Calculated properties

As measured, MoH2Cl2O3 (Pmn21) has a volume of 15.51 Å³/atom (diffraction). r2SCAN gives MoO$_{2}$Cl$_{2}$·H$_{2}$O in P2$_{1}$/m a volume of 15.7 Å³/atom.
r²SCAN+rVV10 predicts that RbK₂P (rubidium potassium phosphide) in No. 225 has a volume of 31.0 Å³/atom.
Measurements on CsScCl3 (P63/mmc) find a volume of 28.28 Å³/atom (diffraction). r²SCAN+rVV10 predicts that CsScCl$_{3}$ in P6$_{3}$/mmc has a volume of 27.8 Å³/atom.
Experiment gives YSi2 (P6/mmm) a volume of 17.53 Å³/atom (diffraction). r2SCAN predicts that AlB2-type yttrium disilicide has a volume of 19.1 Å³/atom.
HSE06+D3 gives LiScIn$_{2}$F$_{6}$ in Fm$\bar{3}$m a volume of 14.3 Å³/atom.
HSE06 gives Li4FeAs2 in Pma2 a volume of 15.5 Å³/atom.
r²SCAN+rVV10 gives ordered In$_{0.5}$Al$_{0.5}$F$_{2}$ in C2/c a volume of 13.1 Å³/atom.
r²SCAN+D4 gives NbS$_{2}$Br$_{2}$ in P$\bar{1}$ a volume of 24.9 Å³/atom.
r2SCAN gives Li$_{3}$PtH$_{4}$ in P$\bar{3}$m1 a volume of 8.3 Å³/atom.
r²SCAN+rVV10 gives ordered Sr$_{0.2}$Ca$_{0.8}$ in P6$_{3}$/mmc a volume of 45.0 Å³/atom.
r²SCAN+rVV10 gives CsRbLi$_{6}$S$_{4}$ in Cm a volume of 20.9 Å³/atom.
r2SCAN predicts that GaBr2O4(ClO2) in P21/m has a volume of 18.9 Å³/atom.